First-principles data

Formula & Space group & Functional & Volume [Å³/atom] & measured \\
\hline
Ni3(BO3)2 & Pnnm & HSE06 & 9.1 & volume 9.07 Å³/atom (diffraction) \\
KGaTe2 & Fdd2 & r2SCAN+rVV10 & 35.5 & - \\
NiAlO(AsO4) & C2/c & r2SCAN+U & 10.8 & - \\
RePt8 & I4/mmm & r2SCAN & 15.2 & - \\
KY3S5 & Cmcm & r2SCAN+rVV10 & 24.9 & - \\
Ti5NbN4 & Pmmm & r2SCAN & 11.5 & - \\
Y3Al & Pm-3m & r2SCAN & 27.6 & - \\
RuB & P-6m2 & PBEsol & 9.9 & - \\
MgCu4In & F-43m & r2SCAN & 14.2 & - \\
Rb2Co3Ni6In6Sn5 & R-3m & r2SCAN+rVV10 & 20.5 & - \\
YPd4HgCd & Cmmm & r2SCAN & 17.6 & - \\
Y3Pt2Ga9 & Immm & r2SCAN & 18.3 & - \\
BiCdO2I & P4mm & r2SCAN+D4 & 22.9 & - \\
Sc3SiC & Cmcm & r2SCAN & 17.3 & - \\
Sr8Mn7TaSe8O48 & C2 & r2SCAN+U & 12.7 & - \\
HgCdZn(SH)S2Cl & P3m1 & HSE06+D3 & 20.5 & - \\
omeiite (OsAs2) & - & r2SCAN+rVV10 & 16.9 & volume 16.82 Å³/atom (diffraction) \\
Lu2Zn4HfO4S5 & C222 & r2SCAN & 17.5 & - \\
ThCu5 & F-43m & r2SCAN & 15.0 & - \\
LuTh2GeSi4 & Amm2 & HSE06 & 21.0 & - \\
ZnVF7 & Imma & r2SCAN+rVV10 & 13.5 & - \\
ordered W0.5Mo0.5Se2 & P-6m2 & r2SCAN+rVV10 & 20.7 & - \\
CaLaScHfO6 & Pc & r2SCAN & 13.1 & - \\
Co5MnAu6O12 & C2/m & HSE06 & 11.1 & - \\